Simulation summary

Lu$_{17}$Al$_{6}$VO$_{36}$ (P1, #1) by r2SCAN meta-GGA => formation energy from the elements -3.65 eV per atom
Sr24HfGe7O40 (Imm2) by r²SCANh => formation energy from the elements -2.82 eV per atom
Y$_{5}$SnSe$_{5}$ (C2/m, #12) by r2SCAN meta-GGA => formation energy from the elements -1.92 eV per atom
Rh$_{3}$Bi$_{2}$S$_{2}$ (C2/m, #12) by r2SCAN meta-GGA => formation energy from the elements -0.42 eV per atom
CuZn4Sn3P16O48 (P1) by r2SCAN meta-GGA => formation energy from the elements -2.10 eV per atom
BaAl(BO$_{3}$)F$_{2}$ (P$\bar{6}$2c, #190) by r²SCAN+rVV10 => formation energy from the elements -3.50 eV per atom
chalcopyrite BeGeAs$_{2}$ by r²SCANh => formation energy from the elements -0.26 eV per atom
Ba$_{2}$LuSbO$_{6}$ (Fm$\bar{3}$m, #225) by r2SCAN meta-GGA => formation energy from the elements -2.96 eV per atom
CaAl$_{2}$Se$_{2}$S$_{2}$ (Fddd, #70) by r2SCAN meta-GGA => formation energy from the elements -1.52 eV per atom
Y2Si2O7 (P21/m) by HSE06 hybrid DFT => formation energy from the elements -3.37 eV per atom
TiMoB$_{2}$ (Amm2, #38) by r2SCAN meta-GGA => formation energy from the elements -0.87 eV per atom
BiIn2Te3 (Immm) by r²SCAN+rVV10 => formation energy from the elements -0.31 eV per atom
Co4B3 (C2/c) by r2SCAN meta-GGA => formation energy from the elements -0.17 eV per atom
PdPS (P1, #1), no spin by HSE06+D3 => formation energy from the elements -0.48 eV per atom
NbNi4As2 (P42/mnm) by r2SCAN meta-GGA => formation energy from the elements -0.34 eV per atom
LiSr$_{2}$Rh (R3m, #160) by r²SCAN+rVV10 => formation energy from the elements -0.11 eV per atom
barite-type PbSO$_{4}$ by r²SCAN+rVV10 => formation energy from the elements -1.64 eV per atom [measured: formation enthalpy -219.9 kcal/mol, or -1.589 eV/atom (BaSO4 type, 298 K)]
Cu$_{2}$TiTe$_{3}$ (C2/m, #12) by r2SCAN meta-GGA => formation energy from the elements -0.49 eV per atom
CsSb (P2$_{1}$2$_{1}$2$_{1}$, #19) by r²SCAN+rVV10 => formation energy from the elements -0.62 eV per atom
Sc$_{2}$Ti$_{2}$O$_{7}$ (C2/m, #12) by HSEsol => formation energy from the elements -3.53 eV per atom
Y$_{6}$BiS$_{3}$ (P2$_{1}$/m, #11) by r2SCAN meta-GGA => formation energy from the elements -1.53 eV per atom
Zn$_{8}$ScGa$_{15}$O$_{32}$ (R$\bar{3}$m, #166) by r²SCANh => formation energy from the elements -2.11 eV per atom
CaLu16O24 (R3), no spin by r2SCAN meta-GGA => formation energy from the elements -3.68 eV per atom
β-GaSe (P63/mmc) by r²SCAN+rVV10 => formation energy from the elements -0.68 eV per atom [measured: GaSe (P-6m2): formation enthalpy -159 kJ/mol, or -0.824 eV/atom (298 K)]